Computed values

compound  space group  case  theory  remark  result  expt.
Mo5As4  I4/m  -  PBE  -  N(E) within ~0.2 eV of EF 0.470 states/eV per atom  -
Sc2GaAlO6  Cm  -1.5% uniaxial strain along [100], other dimensions held  PBEsol  -  mean nearest-neighbor separation 1.906 Å; distance from oxygen to the closest atom in its first coordination shell 1.779 Å; longest O–neighbour distance in the first coordination sphere 2.238 Å  -
Al2NP  R3m  +3% biaxial strain in the (0001) plane  PBEsol  -  calculated electronic band gap 0.00 eV  -
monoclinic VTa3S10  Pm, #6  -  PBEsol  -  electron band mass 1.57 m0  -
tetragonal Ru5Nb2Ta2Ti  P4/mmm, #123  (001) plane strained biaxially by +3%  LDA  -  N(E) within ~0.2 eV of EF 1.278 states/eV per atom  -
In2S2Se  P-3m1  -  LDA  doubtful: it includes the strain energy of another functional's geometry  formation energy per atom -0.33 eV/atom  -
hexagonal Zn2PF  P-6m2, #187  -  PBE+D3(BJ)  doubtful  N(E) within ~0.2 eV of EF 0.087 states/eV per atom  -
Mg2SnGeO6  R3  -  r²SCAN  -  formation energy per atom -2.28 eV/atom  -
tetragonal MoW3O12  I4mm, #107  (001) plane strained biaxially by +2.4%  PW91  doubtful: the gap is so narrow that the bands may be inverted  directionally averaged hole effective mass (harmonic mean) 1.706 m0  -
LaYSc2O6  Cm  -  PBEsol  doubtful  directionally averaged hole effective mass (harmonic mean) 1.826 m0  -
trigonal Mo2TlScO8  P-3m1, #164  uniaxial [0001] strain of +2.4%  GLLB-SC  doubtful  electron band mass 1.91 m0  -
TiTaCo2Al8  Imm2  +1% biaxial strain in the (001) plane  PET-OMat-S (machine-learned potential)  -  average volume per atom 14.8 Å³/atom  -
monoclinic Sb2RuFeO6  C2/m, #12  -  r²SCAN  -  net magnetic moment μ 0.60 μB/atom  -
K2SeBr6  Fm-3m  -  PBEsol  -  average volume per atom 30.8 Å³/atom  volume 30.91 Å³/atom (diffraction)
NbSn2S3Se3  P3m1  -  PBE+D3(BJ)  -  ρ_calc 5.468 g/cm^3; mean nearest-neighbor separation 2.604 Å; unit-cell parameter a 3.626 Å; length of lattice vector c 17.69 Å; mean distance d_avg of the 6 nearest atoms from the Nb site 2.631 Å  -
zinc-blende InAs  -  (001) plane strained biaxially by +1%  PBE  -  total energy per atom referenced to zero strain 0.954 meV atom⁻¹; average of the two in-plane principal stresses (tension taken as positive) 0.653 GPa  -
tetragonal Sn5S2SeTe2  I4mm, #107  at 1.5 GPa  LDA  -  calculated electronic band gap 0.16 eV  -
tetragonal Sn2Sc2Ca  P4mm, #99  at 6 GPa  PBEsol  -  unit-cell parameter a 4.668 Å; length of lattice vector c 6.684 Å; ρ_calc 4.188 g/cm^3; mean nearest-neighbor separation 2.786 Å; distance from tin to the closest atom in its first coordination shell 2.721 Å; longest Sn–neighbour distance in the first coordination sphere 2.931 Å  -
Sn2SeTe  -  2D sheet, ε_biax = +2% in plane  GLLB-SC  -  calculated electronic band gap 1.58 eV  -
LaRu3Si2  P6/mmm  +1.5% biaxial strain in the (0001) plane  PBE  -  average volume per atom 17.1 Å³/atom  unstrained LaRu3Si2 (P63/m): volume 16.55 Å³/atom (diffraction)
trigonal Ga2PAs  P3m1, #156  -  r2SCAN+D4  -  average volume per atom 21.2 Å³/atom  -
trigonal Na6Se5O  P3, #143  -  MACE-MPA-0 (machine-learned potential)  doubtful  lowest Γ-point phonon frequency excluding acoustic modes (imaginary reported as negative) 40.26 cm⁻¹  -
orthorhombic TiZrO2S2  Cmmm, #65  -  rSCAN  -  calculated electronic band gap 0.00 eV  -
Cd2WGeO6  R3  -  PET-OMat-S (machine-learned potential)  -  bulk modulus K 90 GPa  -
monoclinic NbGaSe4  P2/m, #10  -  LDA (VWN)  -  N(E) within ~0.2 eV of EF 0.363 states/eV per atom  -
monoclinic W2SSe2Te  Cm, #8  +2.4% [001]/[010] shear strain  r2SCAN+D3(BJ)  -  total energy per atom referenced to zero strain 2.927 meV atom⁻¹; σ_shear 1.840 GPa  -
orthorhombic Co3RuSi8  Cmmm, #65  -  PBE  doubtful: it includes the strain energy of another functional's geometry  formation energy per atom -0.39 eV/atom  -
rutile WO2  P42/mnm  -  PBEsol  -  average volume per atom 11.0 Å³/atom  WO2 (P21/c): volume 11.09 Å³/atom (diffraction)
hexagonal ZnMnO2  P-6m2, #187  -  LDA  not the ground state  N(E) within ~0.2 eV of EF 0.279 states/eV per atom; Fermi-surface average of vF 3.125 10⁵ m/s; electron spin polarization in an energy window around EF 20.53 %; largest atomic spin magnetic moment 4.153 μ_B  -
orthorhombic MnSb  Cmcm, #63  -  PBE  -  net magnetic moment μ 0.00 μB/atom  MnSb (NiAs type, P63/mmc): saturation moment per atom 1.75 μB (extrapolated to 0 K)
BiSbSe2Te  R3m  -  LDA  -  average volume per atom 28.0 Å³/atom  -
rhombohedral Sn3C  R3m, #160  -  optB86b-vdW  -  calculated electronic band gap 0.00 eV  -